First-principles data

At the PET-MAD-S 1.6 (machine-learned potential) level, CuMg3S3Se in Cm (constrained to the Mg3CdS3Se lattice) shows a lowest zone-center optical phonon frequency (negative if imaginary) of 74.71 cm-1.
At the DFT (PBEsol) level, BiBrCa4Te2 in I4/mmm (under 0.5 GPa pressure) shows a lowest zone-center optical phonon frequency (negative if imaginary) of 48.64 cm-1.
According to DFT (r2SCAN), MoCu2 in P6/mmm (remark: doubtful) has an ωp ∥ c of 7.150 eV.
According to DFT-LDA, AuCl3CsK3 in Pm-3m has an electron effective mass m* of 0.57 m_0.
According to DFT (PBEsol), AlGaMn6N2 in Fm-3m has an average DOS within approximately ±0.2 eV of the Fermi level of 0.652 states/eV per atom, a spin polarization near EF of -28.81 %, a G_VRH of 155.5 GPa, an aggregate Young's modulus Y (VRH) of 389.3 GPa, a stiffness matrix element C11 of 521.7 GPa and a stiffness matrix element C12 of 130.4 GPa.
At the DFT (PBEsol) level, potassium metaarsenate (KAsO3) in R-3 shows a heat of formation of -1.56 eV/atom.
According to DFT (PBEsol), Al2Ga4InP7 in R3m (remark: without LO-TO splitting) has a highest optical phonon frequency at Γ of 463 cm-1.
At the MACE-MPA-0 (machine-learned potential) level, Ti4PAsBiSb in P2/m shows an average volume per atom of 19.1 Å³ per atom.
At the PET-OMAD-S (machine-learned potential) level, Pb2Se3TeZn2 in Pm shows a heat of formation of -0.46 eV/atom.
As measured, In2O3 (cubic, Ia-3) has a band gap of 2.8 eV (direct). According to TM, diindium trioxide (In2O3) in C2/m has a calculated bandgap energy of 0.71 eV.
At the DFT (PBEsol) level, I5LiSn2 in C2 shows a directionally averaged hole effective mass (harmonic mean) of 0.299 m_0, a G_VRH of 7.55 GPa, an aggregate Young's modulus Y (VRH) of 19.13 GPa, a νH of 0.268 and a longitudinal wave velocity of the polycrystalline aggregate of 2.223 km s⁻¹.
As measured, In0.75Ga0.25P (P63mc) has a band gap of 1.6 eV (nanostructure, 10 K, photoluminescence assigned to band-to-band emission). According to DFT (PBEsol), GaIn3P4 in R3m has a calculated minimum direct band gap of 0.490 eV.